Calculated properties

crystal & space group & system & functional & remark & result & observed \\
\hline
ordered Ta0.5Nb0.5MoAs2 & Pm, No. 6 & -3.6% (001) biaxial strain, out-of-plane dimension fixed & GGA-PBE & - & D(E) averaged from about 0.2 eV below to about 0.2 eV above EF 0.549 states/eV per atom; elastic strain energy 49.95 meV per atom; mean in-plane stress σ∥ (positive = tensile) -13.86 GPa & - \\
Cd2TeS & P4/mmm & - & LDA & doubtful & D(E) averaged from about 0.2 eV below to about 0.2 eV above EF 0.267 states/eV per atom & - \\
B1 LaS & - & pressure: 1.5 GPa & GGA-PBEsol & - & D(E) averaged from about 0.2 eV below to about 0.2 eV above EF 0.536 states/eV per atom; average band velocity magnitude at EF 7.335 10⁵ m/s & - \\
Ba2FeO6W & Fm-3m, No. 225 & - & GGA-PBE & - & D(E) averaged from about 0.2 eV below to about 0.2 eV above EF 0.220 states/eV per atom; spin polarization ratio near the Fermi energy -100 %; max. atomic spin moment ms 3.824 μ_B & Ba2FeO6W (I4/m): ordered moment 3.49 μB (for Fe, 10 K, neutron powder diffraction) \\
Ga3Ta & I4/mmm, No. 139 & - & LAK & - & D(E) averaged from about 0.2 eV below to about 0.2 eV above EF 0.146 states/eV per atom & - \\
Ti & Im-3m, No. 229 & - & r²SCAN & - & D(E) averaged from about 0.2 eV below to about 0.2 eV above EF 2.221 states/eV per atom; average band velocity magnitude at EF 3.040 10⁵ m/s & - \\
S6SnSr2V & P-3m1, No. 164 & pressure: 6 GPa & GGA-PBEsol & - & D(E) averaged from about 0.2 eV below to about 0.2 eV above EF 0.302 states/eV per atom; spin polarization ratio near the Fermi energy 83.43 %; max. atomic spin moment ms 0.998 μ_B & - \\
ordered SnS0.5Te0.5 & Pm, No. 6 & lattice fixed to that of Ge2STe & LDA & - & D(E) averaged from about 0.2 eV below to about 0.2 eV above EF 0.180 states/eV per atom & - \\